Calculated properties

Na₂TeO₄ [Pbcn, no. 60] | r2SCAN+rVV10 | V/N: 12.7 A^3/atom; vs experimental value: volume 13.22 Å³/atom (diffraction)
hafnium selenide (Hf₄Se) [I4̄2d, no. 122] | r²SCAN | V/N: 21.2 A^3/atom